formula, space group, case, expt., theory, remark, maximum zone-center phonon frequency (no LO-TO splitting) [1/cm]
NaH2N, "P-421m, no. 113", -1% (001) biaxial strain, "unstrained NaH2N (Fddd): highest zone-centre phonon = 3261 cm⁻¹ (powder, 295 K, Raman spectroscopy)", HSE06+D3, without LO-TO splitting, 3443
BaOsO3, Pm-3m, at 16 GPa, -, HSE06 hybrid DFT, without LO-TO splitting, 698
Cs2SrZnBi2, "P-4m2, no. 115", -, -, DFT (PBEsol), without LO-TO splitting, 147
SrCaPt3Zn, "R3m, no. 160", -, -, r2SCAN meta-GGA, without LO-TO splitting, 218
KGdTe2, "R-3m, no. 166", -, -, PET-OMat-S (machine-learned potential), without LO-TO splitting, 140
GeC, "P42/mnm, no. 136", using the SiC cell parameters, -, PET-OMAD-S+D3(BJ) (machine-learned potential), without LO-TO splitting, 979
BeZn4Se5, "R3m, no. 160", -, -, PET-OMAD-S (machine-learned potential), without LO-TO splitting, 519
Hf2ZnN, "P63/mmc, no. 194", pressure: 6 GPa, -, PET-OMat-S (machine-learned potential), without LO-TO splitting, 557
Ba5AsP7, "Cm, no. 8", -, -, PET-OMat-S (machine-learned potential), without LO-TO splitting, 408
PbPtS3Te, "P3m1, no. 156", -, -, rVV10, without LO-TO splitting, 303
SrZnSi, "P63/mmc, no. 194", -, -, DFT (PBEsol), without LO-TO splitting, 293
LiCo2GaO4, I-42m, -, -, HSE06 hybrid DFT, without LO-TO splitting, 654
ZrNb5, C2/m, -, -, PET-MAD-S 1.6 (machine-learned potential), without LO-TO splitting, 196
CdZn3W4O16, P2, -, -, DFT (PBEsol), without LO-TO splitting, 879
Y2Ir2Ag, "Immm, no. 71", -, -, DFT (PBEsol), without LO-TO splitting, 204
ordered Sn0.4Ge0.6S0.4Te0.6, "Cm, no. 8", uniaxially strained by -1% along [100], -, DFT (PBEsol), without LO-TO splitting, 230
Ti2Pd2Cu2InAl, P-4m2, -, -, DFT (PBEsol), without LO-TO splitting, 302
kesterite MgCu2SnSe4, -, under +4.5% shear between [110] and [001], -, DFT (PBEsol), without LO-TO splitting, 281
AgCuTl2S4, "I-42m, no. 121", -, -, DFT-LDA, without LO-TO splitting, 301
Ti6Cd2Cu, "Fmmm, no. 69", "uniaxial strain ∥ [010]: +2.25%, transverse dimensions constant", -, r2SCAN meta-GGA, without LO-TO splitting, 277
Zr2Co, "I4/mcm, no. 140", -, -, DFT (PBEsol), without LO-TO splitting, 207
HfPdZn2, "F-43m, no. 216", -, -, DFT (PBEsol), without LO-TO splitting, 183
Y2B, "R-3m, no. 166", -, -, r2SCAN meta-GGA, without LO-TO splitting, 443
Sr2ZnNBi, P21/m, -, -, r2SCAN meta-GGA, without LO-TO splitting, 612